Computed values

In the lab, InAg3 (Pm-3m) shows a volume of 17.79 Å³/atom (diffraction). At the PET-OMAD-S (machine-learned potential) level, α′-InAg$_{3}$ shows an average volume per atom of 17.8 Å3/atom.